[r2SCAN+rVV10] HfTe2 (hafnium ditelluride) [Fd-3m, #227]: E_form = -0.96 eV atom⁻¹
[HSEsol] Mg11Hg4GeTe16 [P1]: E_form = -0.73 eV atom⁻¹
[r2SCAN+rVV10] Mo3As4 [P63/m, #176]: E_form = -0.24 eV atom⁻¹
[HSE06+D3] InSiTe3 [P-31m]: E_form = -0.28 eV atom⁻¹
[r2SCAN meta-GGA] Hf5Ta2C6O2 [P-3m1, #164]: E_form = -1.47 eV atom⁻¹
[r2SCAN meta-GGA] PdZn2 [P6222]: E_form = -0.42 eV atom⁻¹
[r2SCAN meta-GGA] ScZr2TlB5 [R-3m]: E_form = -0.87 eV atom⁻¹
[r2SCAN meta-GGA] β-magnesium molybdate: E_form = -2.51 eV atom⁻¹; vs experimental value: formation enthalpy = -1400 kJ/mol, or -2.419 eV/atom (298 K, Kubaschewski's thermochemical tables)
[r2SCAN+rVV10] Pb3Bi24ThTe12Se12S4 [Cm, #8]: E_form = -0.40 eV atom⁻¹
[r2SCAN+rVV10] Na2SeS [P-3m1, #164]: E_form = -1.00 eV atom⁻¹
[r2SCAN meta-GGA] Sr3Y68U2Mo11O144 [P-1]: E_form = -3.54 eV atom⁻¹
[r2SCAN meta-GGA] ZrVSi [Pnma]: E_form = -0.78 eV atom⁻¹
[r2SCAN+rVV10] CuAlTe2 (copper aluminum ditelluride) [P21/c, #14]: E_form = -0.28 eV atom⁻¹
[r2SCAN meta-GGA] Sc2Fe3Al [P63/mmc, #194]: E_form = -0.26 eV atom⁻¹
[r2SCAN meta-GGA] Sc2B2Cl [P63/mmc, #194]: E_form = -1.21 eV atom⁻¹
[r2SCAN meta-GGA] Zr4Co7Ga [Amm2, #38]: E_form = -0.26 eV atom⁻¹
[r2SCAN meta-GGA] Re5Al8 [I4/m, #87]: E_form = -0.13 eV atom⁻¹
[r2SCAN+rVV10] Sr9Bi2Te6 [P-3m1]: E_form = -1.70 eV atom⁻¹
[HSE06 hybrid DFT] Zn2ZrTiN4 [Pc]: E_form = -0.99 eV atom⁻¹
[r2SCAN meta-GGA] NbSi2 [Cmcm]: E_form = -0.40 eV atom⁻¹; vs experimental value: NbSi2 (P6222): formation enthalpy = -138.2 kJ/mol
[r2SCAN meta-GGA] Fe2Cu [C2/m, #12]: E_form = 0.03 eV atom⁻¹
[HSE06 hybrid DFT] LiZn2InSe4 [Pmn21, #31]: E_form = -0.94 eV atom⁻¹
[r2SCAN+U] Ti15SiO32 [I-4m2, #119]: E_form = -3.27 eV atom⁻¹
[r2SCAN meta-GGA] AlP (aluminum phosphide) [I-43d, #220]: E_form = -0.50 eV atom⁻¹; vs experimental value: AlP (F-43m): formation enthalpy = -166.5 kJ/mol (single crystal, 298 K)
[r2SCAN meta-GGA] BaRuO3 (barium ruthenate) [P63/mmc, #194]: E_form = -2.04 eV atom⁻¹
[r2SCANh] Y4Ta12O35Se [P1, #1], treated as non-magnetic: E_form = -3.22 eV atom⁻¹
[r2SCAN meta-GGA] ThCu2As2 [P-3m1, #164]: E_form = -0.75 eV atom⁻¹
[r2SCAN meta-GGA] TiO2 (titanium dioxide) [C2/m, #12]: E_form = -3.31 eV atom⁻¹; vs experimental value: TiO2 (phase not stated): formation enthalpy = -218 kcal/mol, or -3.151 eV/atom (291 K, crystalline)
[r2SCAN+U] Na4Fe5Ge4Si3O24 [P1, #1]: E_form = -2.13 eV atom⁻¹
[r2SCAN meta-GGA] CsSc4Se4S2 [P2/m]: E_form = -1.99 eV atom⁻¹
[r2SCAN+rVV10] NiAs-type magnesium selenide [P63/mmc, #194]: E_form = -1.46 eV atom⁻¹; vs experimental value: MgSe (phase not stated): formation enthalpy = -65.2 kcal/mol (298 K)
[r2SCAN meta-GGA] CaSiP2 [I-42d, #122]: E_form = -0.79 eV atom⁻¹